## Mo2FeB2 in P4/mbm, +0.8% biaxial strain in the (110) plane
SevenNet-l3i5 (machine-learned potential) results
volume: 11 Å³ per atom
measured: unstrained Mo2FeB2 (P4/mbm): volume 10.60 Å³/atom (diffraction)